Calculated properties

At the r2SCAN level, TaMo<sub>3</sub>S<sub>8</sub> in No. 187 ((0001)-plane biaxial strain: +4.5%, cell clamped out of plane) shows a computed bandgap energy of 0.00 eV.
At the PBE level, a sheet of MgP2TiS6 (remark: not the ground state) shows a computed bandgap energy of 0.00 eV.
According to r2SCAN+D3(BJ), ordered In<sub>0.25</sub>Ga<sub>0.75</sub>Se in No. 156 has a computed bandgap energy of 0.96 eV.
Measurements on GeTe (R3m) find an optical gap of 0.8 eV (crystalline, approximate absorption edge, probably Burstein-shifted above the true gap). At the B3PW91 level, cubic GeTe in No. 225 shows a computed bandgap energy of 1.06 eV.
According to LDA, IrNi2Si6 in I4/mmm (at 4.5 GPa) has a computed bandgap energy of 0.00 eV.
In experiments on unstrained RuGe0.5Si0.5 (alloy, P213), the band gap is 0.2 eV (electrical transport). At the PBE level, ordered RuGe<sub>0.5</sub>Si<sub>0.5</sub> in No. 4 (+0.5% (001) biaxial strain) (remark: doubtful: the gap is so narrow that the bands may be crossed or inverted) shows a computed bandgap energy of 0.14 eV.
In the lab, unstrained PbS (Fm-3m) shows a band gap of 0.41 eV (powder, diffuse reflectance). At the PBEsol level, galena (PbS) in No. 225 ([110] axis strained uniaxially by +1%) (remark: doubtful: the gap is so narrow that the bands may be crossed or inverted) shows a computed bandgap energy of 0.14 eV.
When MoSSe (Janus 1H monolayer, P3m1) is measured, the optical gap is 1.75 eV (monolayer, 77 K, photoluminescence). According to PBEsol, MoSSe in No. 187 (+3.6% (0001) biaxial strain) has a computed bandgap energy of 0.00 eV.
Experiment gives Ga0.75Al0.25N (alloy) an optical gap of 4.2 eV (film, nanostructure, 10 K, approximate absorption edge, waveguide layer in GaN quantum dot heterostructure, photoluminescence excitation). At the HSE06@PBE level, ordered Ga<sub>0.75</sub>Al<sub>0.25</sub>N in No. 8 ([001] axis strained uniaxially by +2.4%) shows a computed bandgap energy of 3.57 eV.
According to r2SCAN, Ag<sub>2</sub>ZnHgAs<sub>2</sub>S<sub>6</sub> in No. 1 has a computed bandgap energy of 1.77 eV.
According to PBE, ordered Ti<sub>0.75</sub>Zr<sub>0.25</sub>O<sub>2</sub> in No. 115 has a computed bandgap energy of 2.40 eV.
According to GW (G₀W₀@PBE), InGa<sub>2</sub>P<sub>3</sub> in No. 156 ([0001] axis strained uniaxially by -2%) has a computed bandgap energy of 1.76 eV.
When SiC (P63mc) is measured, the band gap is 3.03 eV (6H). According to PW91, 6H-SiC in P63mc (started as P63mc (form 2)) has a computed bandgap energy of 2.05 eV.
At the LDA level, Au2BrI in Amm2 (on the lattice of Au2ClI) shows a computed bandgap energy of 0.00 eV.
According to PBEsol, PbS2O5 in P21/c has a computed bandgap energy of 3.58 eV.
According to PBE, a sheet of YI<sub>3</sub> has a computed bandgap energy of 3.14 eV.